Q: What does PBE give for SrCaFeNbO6 (F-43m, #216)?
A: The V/N is 12.1 A^3/atom.

Task: estimate the PET-OMat-S (machine-learned potential) result for zinc-blende ZnTe.
Answer: V/N 29.5 A^3/atom
Measurements on it find a volume of 28.22 Å³/atom (diffraction).

Q: What does PBEsol give for the lithium copper oxide LiCu7O4 (C2/m, #12)?
A: The crystal density is 5.697 g cm⁻³, the average nearest-neighbour interatomic distance is 1.824 Å, the unit-cell parameter a is 5.972 Å, the cell parameter along the b axis is 5.982 Å, the c lattice constant is 8.417 Å and the conventional unit-cell parameter β is 91.22 deg.

Task: estimate the PET-OMat-S (machine-learned potential) result for Ca6N2PAs (P4/mmm, #123).
Answer: softest optical mode frequency at q = 0 (negative if unstable) 78.79 cm-1

Q: What does PBEsol give for In7P6As (R3m, #160) (ε_biax = +0.8% in the (0001) plane)?
A: The lattice strain perpendicular to the (0001) planes is -0.480 %.

Q: What does SevenNet-0 (machine-learned potential) give for the lithium chromium oxide LiCrO2 (C2/m, #12)?
A: The V/N is 9.2 A^3/atom.
Experimentally, LiCrO2 (R-3m) has a volume of 8.76 Å³/atom (diffraction).

Q: What does PBEsol give for the yttrium scandium gallium nitride YSc2GaN4 (I4/mmm, #139) (at the lattice parameters of YSc2InN4)?
A: The B0 is 149 GPa.

Task: estimate the HSE06 result for double perovskite Ba2ScNbO6 (+1.6% (001) biaxial strain, out-of-plane dimension fixed).
Answer: calculated minimum vertical band gap 4.130 eV